First-principles data

cobalt mononitride (CoN) in F-43m, no. 216, -1.5% uniaxial strain along [110] | HSE06 | calculated band gap 0.0 eV
Ca2Nb2O7 in C2/m | LDA | calculated band gap 4.1 eV; vs experiment: Ca2Nb2O7 (phase not stated): band gap 4.3 eV (powder)
WRuAl$_{2}$ in P4/mmm, no. 123 | GGA-PBEsol | calculated band gap 0.0 eV
Ti$_{2}$PdPtGe$_{2}$ in P-4m2, no. 115 | HSE06 | calculated band gap 1.1 eV
Sn2Ge3S2Se3 in R3m, -2.25% uniaxial strain along [0001], other dimensions held | HSEsol | calculated band gap 0.3 eV
CaRhNiGa$_{2}$ in I-4m2, no. 119 | HSEsol | calculated band gap 0.0 eV
In2Al5P7 in I-4m2 | HISS+SOC | calculated band gap 2.4 eV
KSrBiBr$_{6}$ in P312, no. 149 | CAM-B3LYP | calculated band gap 7.1 eV
YLaO$_{3}$ in R32, no. 155 | HSE06 | calculated band gap 5.4 eV
MgZn3STe2Se in Pmm2 | r²SCAN | calculated band gap 1.6 eV
CsRb$_{3}$Se$_{2}$ in P-4m2, no. 115, on the lattice of CsRb3S2 | r2SCAN-L | calculated band gap 2.1 eV
RbNaAuAs in Ama2, no. 40 | HSE06 | calculated band gap 1.5 eV
Mg$_{3}$HgS$_{4}$ in P-43m, no. 215, at 4 GPa | r2SCAN+D4 | calculated band gap 2.6 eV
Mo2RuNi in Cmmm | GGA-PBEsol | calculated band gap 0.0 eV
NaZn$_{2}$GaO$_{4}$ in I-42m, no. 121, -1% biaxial strain in the (110) plane | SCAN | calculated band gap 2.0 eV
Au$_{3}$TaSeTe$_{3}$ in R3m, no. 160 | HSE06 | calculated band gap 1.5 eV
3R-gallium selenide, +1.6% uniaxial strain along [1-100] | r2SCAN+D3(BJ) (remark: doubtful: two programs disagree under rev-vdW-DF2) | calculated band gap 1.3 eV; vs experiment: unstrained GaSe (R3m): band gap 2.0 eV
Cs$_{2}$PdH$_{6}$ in Fm-3m, no. 225, at 3 GPa | HSE06 | calculated band gap 4.2 eV
Co$_{6}$ZnGaSi$_{4}$ in P6/mmm, no. 191 | HSE06 | calculated band gap 0.0 eV
CdGeTeO$_{6}$ in P312, no. 149 | DD-RSH-CAM | calculated band gap 5.5 eV
Ti$_{3}$Se$_{2}$S$_{4}$ in C2/m, no. 12, at 4 GPa | HISS (remark: doubtful) | calculated band gap 0.4 eV
Ti$_{2}$AuH$_{2}$ in I4/mmm, no. 139 | HSE06 | calculated band gap 0.0 eV
Mg3Mn3Se4Te2 in P3m1, +2% biaxial strain in the (0001) plane | HSE06 (remark: not the ground state) | calculated band gap 1.5 eV
Ti4InSnC2 in P-6m2, on the lattice of Ti4InAlC2 | LDA | calculated band gap 0.0 eV